Computed values

Q: What does r²SCAN+D3(BJ) give for C3H20N4S10 in Fmm2 (at 1.5 GPa)?
A: The unit cell dimension a is 7.424 Å, the unit-cell edge length b is 19.01 Å, the unit-cell parameter c is 12.86 Å, the mass density is 1.584 g/cc, the average nearest-neighbour interatomic distance is 1.282 Å and the minimum distance from S to its nearest neighbors is 1.372 Å.

Task: estimate the DFT (PBEsol) result for NaCl-type lithium hydride.
Answer: unit cell dimension a 3.973 Å, mass density 0.842 g/cc and average nearest-neighbour interatomic distance 1.986 Å
Measurements on it find a = 4.069 Å (rock-salt, single crystal, 298 K, deuteride, 7LiD isotopic composition, x-ray diffraction) and a density of 0.775 g/cm³ (fcc).

Q: What does HSE06 hybrid DFT give for In2Si2O7 in C2/m (+0.8% uniaxial strain along [001])?
A: The unit cell dimension a is 6.625 Å, the unit-cell edge length b is 8.624 Å, the unit-cell parameter c is 4.755 Å, the mass density is 4.990 g/cc, the average nearest-neighbour interatomic distance is 1.716 Å and the minimum distance from Si to its nearest neighbors is 1.611 Å.
Measurements on In2Si2O7 (C2/m) find a = 6.626, b = 8.604, c = 4.707 Å (single crystal, 300 K, single-crystal X-ray diffraction, on the paper's own axes). Measurements on unstrained In2Si2O7 (C2/m) find a density of 5112 kg/m³.

Q: What does r2SCAN meta-GGA give for orthorhombic Pd3S in Cmcm (+3% uniaxial strain along [100])?
A: The unit cell dimension a is 7.579 Å, the unit-cell edge length b is 5.315 Å, the unit-cell parameter c is 6.260 Å, the mass density is 9.253 g/cc, the average nearest-neighbour interatomic distance is 2.312 Å and the minimum distance from S to its nearest neighbors is 2.291 Å.
As measured, unstrained Pd3S (Ama2) has a density of 9.57 g/cm³ (single crystal, calculated from measured cell, X-ray).

Task: estimate the HSE06+D3 result for monoclinic Ge3As2Sb in C2/m (+1.5% biaxial strain in the (001) plane).
Answer: unit cell dimension a 16.57 Å, unit-cell edge length b 3.945 Å, unit-cell parameter c 9.896 Å, mass density 5.183 g/cc, average nearest-neighbour interatomic distance 2.483 Å and minimum distance from Ge to its nearest neighbors 2.438 Å

Q: What does DFT (PBEsol) give for Sb4SeTe5 in Imm2?
A: The unit cell dimension a is 4.327 Å, the unit-cell edge length b is 6.184 Å, the unit-cell parameter c is 22.23 Å, the mass density is 6.723 g/cc and the average nearest-neighbour interatomic distance is 3.017 Å.

Q: What does r2SCAN meta-GGA give for orthorhombic Pt2Al in Pnma (-2.4% biaxial strain in the (010) plane)?
A: The unit cell dimension a is 5.284 Å, the unit-cell edge length b is 4.185 Å, the unit-cell parameter c is 7.751 Å, the mass density is 16.17 g/cc, the average nearest-neighbour interatomic distance is 2.532 Å and the minimum distance from Al to its nearest neighbors is 2.528 Å.

Q: What does HSE06 hybrid DFT give for trigonal CsAlAsH in P3m1 (+1.6% biaxial strain in the (0001) plane)?
A: The unit cell dimension a is 4.211 Å, the unit-cell parameter c is 6.603 Å, the mass density is 3.862 g/cc, the average nearest-neighbour interatomic distance is 2.160 Å, the minimum distance from As to its nearest neighbors is 2.535 Å and the longest center-to-vertex distance in the As coordination polyhedron is 2.535 Å.

Task: estimate the r2SCAN meta-GGA result for rhombohedral RuCoNi2Si8 in R-3m.
Answer: unit cell dimension a 3.808 Å, unit-cell parameter c 38.01 Å, mass density 5.241 g/cc, average nearest-neighbour interatomic distance 2.321 Å, minimum distance from Si to its nearest neighbors 2.274 Å and longest center-to-vertex distance in the Si coordination polyhedron 2.913 Å

Q: What does r2SCAN meta-GGA give for Pt2In3 in P-3m1 (-3% uniaxial strain along [0001])?
A: The unit cell dimension a is 4.621 Å, the unit-cell parameter c is 5.418 Å, the mass density is 12.18 g/cc, the average nearest-neighbour interatomic distance is 2.693 Å, the minimum distance from Pt to its nearest neighbors is 2.665 Å and the longest center-to-vertex distance in the Pt coordination polyhedron is 3.175 Å.
When unstrained Pt2In3 (D5_13, P-3m1) is measured, a = 4.53, c = 5.51 Å.

Q: What does HSE06 hybrid DFT give for GaAl6Sb4As3 in R3m?
A: The unit cell dimension a is 4.212 Å, the unit-cell parameter c is 72.27 Å, the mass density is 4.232 g/cc, the average nearest-neighbour interatomic distance is 2.540 Å, the minimum distance from As to its nearest neighbors is 2.465 Å and the longest center-to-vertex distance in the As coordination polyhedron is 2.541 Å.

Task: estimate the DFT (PBEsol) result for FePt5 in C2/m.
Answer: unit cell dimension a 12.00 Å, unit-cell edge length b 2.736 Å, unit-cell parameter c 5.478 Å, mass density 19.59 g/cc, average nearest-neighbour interatomic distance 2.691 Å and angle between the a and c axes of the conventional cell 103.4 deg

Q: What does r2SCAN meta-GGA give for rhombohedral SnGe11Si2 in R3m (at 4 GPa)?
A: The unit cell dimension a is 3.963 Å, the unit-cell parameter c is 68.09 Å, the mass density is 5.238 g/cc, the average nearest-neighbour interatomic distance is 2.408 Å, the minimum distance from Ge to its nearest neighbors is 2.364 Å and the longest center-to-vertex distance in the Ge coordination polyhedron is 2.592 Å.

Task: estimate the r2SCAN meta-GGA result for μ-Ta6Ni7.
Answer: unit cell dimension a 4.828 Å, unit-cell parameter c 26.28 Å, mass density 14.05 g/cc and average nearest-neighbour interatomic distance 2.526 Å

Q: What does r2SCAN meta-GGA give for tetragonal Ti5WCo4 in P4/mmm?
A: The unit cell dimension a is 3.031 Å, the unit-cell parameter c is 14.73 Å, the mass density is 8.088 g/cc, the average nearest-neighbour interatomic distance is 2.581 Å, the minimum distance from Ti to its nearest neighbors is 2.539 Å and the longest center-to-vertex distance in the Ti coordination polyhedron is 3.218 Å.

Task: estimate the DFT (PBEsol) result for monoclinic BaCa3Ge4O12 in Pm (-3.6% biaxial strain in the (100) plane).
Answer: unit cell dimension a 5.483 Å, unit-cell edge length b 7.278 Å, unit-cell parameter c 5.170 Å, mass density 5.958 g/cc, average nearest-neighbour interatomic distance 1.977 Å and minimum distance from Ca to its nearest neighbors 2.332 Å

Q: What does r2SCAN meta-GGA give for hexagonal Ba2PtCuSb2 in P-6m2 (+1.5% biaxial strain in the (0001) plane)?
A: The unit cell dimension a is 4.638 Å, the unit-cell parameter c is 9.737 Å, the mass density is 7.111 g/cc, the average nearest-neighbour interatomic distance is 2.984 Å, the minimum distance from Cu to its nearest neighbors is 2.678 Å and the longest center-to-vertex distance in the Cu coordination polyhedron is 2.678 Å.

Q: What does r2SCAN meta-GGA give for hexagonal Sc3YN2 in P6_3/mmc (+1.2% biaxial strain in the (0001) plane)?
A: The unit cell dimension a is 3.284 Å, the unit-cell parameter c is 22.15 Å, the mass density is 4.042 g/cc, the average nearest-neighbour interatomic distance is 2.412 Å, the minimum distance from N to its nearest neighbors is 2.219 Å and the longest center-to-vertex distance in the N coordination polyhedron is 2.315 Å.

Task: estimate the r2SCAN meta-GGA result for TiSiGe in P2/c (-3% biaxial strain in the (010) plane).
Answer: unit cell dimension a 4.729 Å, unit-cell edge length b 8.736 Å, unit-cell parameter c 4.725 Å, mass density 5.809 g/cc, average nearest-neighbour interatomic distance 2.537 Å and minimum distance from Ti to its nearest neighbors 2.543 Å

Task: estimate the r2SCAN meta-GGA result for monoclinic Li4CrFe3O8 in P2/m.
Answer: unit cell dimension a 5.085 Å, unit-cell edge length b 5.871 Å, unit-cell parameter c 5.099 Å, mass density 4.340 g/cc, average nearest-neighbour interatomic distance 2.043 Å and angle between the a and c axes of the conventional cell 109.4 deg

Task: estimate the DFT (PBEsol) result for cubic lithium tetracyanoborate in P-43m.
Answer: unit cell dimension a 5.498 Å, mass density 1.218 g/cc and average nearest-neighbour interatomic distance 1.289 Å
Experimentally, it has a = 5.481 Å (X-ray diffraction) and a density of 1.228 g/cm³ (cubic, calculated from X-ray cell).

Task: estimate the r2SCAN meta-GGA result for WMoPAs3 in Cm.
Answer: unit cell dimension a 8.932 Å, unit-cell edge length b 3.302 Å, unit-cell parameter c 7.672 Å, mass density 9.061 g/cc, average nearest-neighbour interatomic distance 2.480 Å and angle between the a and c axes of the conventional cell 119.9 deg

Q: What does HSE06 hybrid DFT give for tetragonal K2CdGeSe4 in I-4?
A: The unit cell dimension a is 7.544 Å, the unit-cell parameter c is 8.817 Å, the mass density is 3.833 g/cc and the average nearest-neighbour interatomic distance is 2.652 Å.

Task: estimate the r2SCAN meta-GGA result for VMnCo4Ga2 in R-3m (+1.5% biaxial strain in the (0001) plane).
Answer: unit cell dimension a 4.097 Å, unit-cell parameter c 39.55 Å, mass density 8.335 g/cc, average nearest-neighbour interatomic distance 2.429 Å, minimum distance from V to its nearest neighbors 2.379 Å and longest center-to-vertex distance in the V coordination polyhedron 2.520 Å